Q: What does rVV10+U give for F8Mg2NiSr (space group No. 10) (parallel spins)?
A: The cell volume per atom is 13.2 Å³/atom.

Task: estimate the BEEF-vdW result for Ag6InGe (space group Fmmm).
Answer: cell volume per atom 19.4 Å³/atom

Q: What does HSE06 give for ordered In0.125Ga0.375Al0.5N (space group No. 160)?
A: The cell volume per atom is 11.4 Å³/atom.

Q: What does r2SCAN give for WOs3 (space group Pmmn)?
A: The cell volume per atom is 14.5 Å³/atom.

Q: What does r2SCAN give for Ag4Cu10NiPt (space group No. 6)?
A: The cell volume per atom is 13.2 Å³/atom.

Task: estimate the LDA result for BaInVF6 (space group P3m1) (spins parallel).
Answer: cell volume per atom 13.8 Å³/atom

Task: estimate the PET-OMAD-S (machine-learned potential) result for IrSiTi (space group No. 62) (5 GPa).
Answer: cell volume per atom 13.9 Å³/atom

Task: estimate the PET-OMat-S (machine-learned potential) result for Ru8Si (space group No. 139) (uniaxial [110] strain of -2.4%).
Answer: cell volume per atom 13.6 Å³/atom

Q: What does r²SCAN0 give for AsGa4NP2 (space group No. 25)?
A: The cell volume per atom is 18.0 Å³/atom.

Q: What does PBEsol give for F12MnSnTl4 (space group No. 166) ((0001) biaxial strain, ε = -0.5%)?
A: The cell volume per atom is 17.1 Å³/atom.

Task: estimate the HSE06+D3 result for RuO4 (space group C2/c).
Answer: cell volume per atom 16.4 Å³/atom

Q: What does PBEsol give for Hf3SnC2 (space group P63/mmc)?
A: The cell volume per atom is 15.4 Å³/atom.

Q: What does GAM give for NiPt2Sn (space group No. 123)?
A: The cell volume per atom is 15.6 Å³/atom.

Task: estimate the r2SCAN result for Co7Ni2 (space group No. 71) ((100) biaxial strain, ε = +1%).
Answer: cell volume per atom 10.9 Å³/atom

Task: estimate the r2SCAN result for PdSn (space group No. 62) (uniaxial [100] strain of -0.75%).
Answer: cell volume per atom 19.5 Å³/atom
Measurements on unstrained PdSn (Pnma) find a volume of 18.74 Å³/atom (diffraction).

Task: estimate the PET-OMat-S (machine-learned potential) result for Cd2Hg4S3Se3 (space group No. 156) ((0001) biaxial strain, ε = +3.6%).
Answer: cell volume per atom 29.9 Å³/atom

Task: estimate the r2SCAN result for Ba3FeO9Sn2 (space group No. 164) (2.5 GPa).
Answer: cell volume per atom 13.3 Å³/atom

Task: estimate the SevenNet-0 (machine-learned potential) result for InGaAlSb3 (space group Cm) (+3% uniaxial strain along [001]).
Answer: cell volume per atom 32.5 Å³/atom

Task: estimate the SevenNet-0 (machine-learned potential) result for Ca3Ta2O3S4 (space group P63).
Answer: cell volume per atom 19.0 Å³/atom

Q: What does PBEsol give for Cs2CdSbH (space group P21/m)?
A: The cell volume per atom is 36.8 Å³/atom.

Q: What does r2SCAN give for InPSc2 (space group No. 166)?
A: The cell volume per atom is 22.0 Å³/atom.

Task: estimate the r²SCAN-L result for Ru2Si4Zr3 (space group No. 12).
Answer: cell volume per atom 16.5 Å³/atom

Task: estimate the PBEsol result for AgF6KPt (space group No. 149) ((0001) biaxial strain, ε = -2%).
Answer: cell volume per atom 17.5 Å³/atom

Q: What does r2SCAN give for CdCl6Si (space group No. 148)?
A: The cell volume per atom is 22.2 Å³/atom.

Task: estimate the PET-OMAD-S (machine-learned potential) result for ordered V3Te0.5Se0.5 (space group No. 143) (6 GPa).
Answer: cell volume per atom 13.1 Å³/atom

Task: estimate the MACE-MPA-0 (machine-learned potential) result for N2TaY (space group No. 156) (P3m1 configuration, 38% heteroatomic pairs).
Answer: cell volume per atom 12.2 Å³/atom

Q: What does PET-MAD-S 1.6 (machine-learned potential) give for Ga4SiSr2Zn3 (space group No. 115) ((001) biaxial strain, ε = -0.8%)?
A: The cell volume per atom is 19.8 Å³/atom.

Q: What does PBEsol give for Heusler Co2FeGe (space group No. 225) ((001) biaxial strain, ε = -1%)?
A: The cell volume per atom is 11.2 Å³/atom.

Task: estimate the MACE-MPA-0 (machine-learned potential) result for Fe2Si (space group No. 189).
Answer: cell volume per atom 11.3 Å³/atom

Task: estimate the MACE-MPA-0 (machine-learned potential) result for YZnSn (space group P63/mmc) (+1% biaxial strain in the (0001) plane).
Answer: cell volume per atom 23.2 Å³/atom

Q: What does PBEsol give for ordered In0.75Ga0.25P0.75As0.25 (space group No. 8)?
A: The cell volume per atom is 24.6 Å³/atom.

Q: What does SCAN+rVV10 give for Cl6In2Zr (space group No. 164)?
A: The cell volume per atom is 27.2 Å³/atom.